| Compound | Symmetry | System | Method | Theoretical min. direct gap [eV] | experiment |
|---|---|---|---|---|---|
| orthorhombic F$_{12}$K$_{2}$SnW | Cmmm, no. 65 | - | DFT (PBEsol) | 2.264 | - |
| cubic ordered In$_{0.75}$Al$_{0.25}$P | P$\bar{4}$3m, no. 215 | -2.4% isotropic strain within the (001) plane | DFT (PBE) | 1.076 | In0.75Al0.25P (alloy, P63mc): band gap = 2.05 eV (nanostructure, 300 K, cathodoluminescence) |